In the lab, ZnS (4-layer polytype, P63mc) shows a volume of 19.81 Å³/atom (diffraction). Within DFT (PBE), 6H-ZnS (P63mc) is found to have a cell volume per atom of 20 A^3/atom.
the copper gallium aluminum oxide Cu₂GaAlO₄ (No. 164) was studied in DFT (PBE), where its cell volume per atom equals 11 A^3/atom.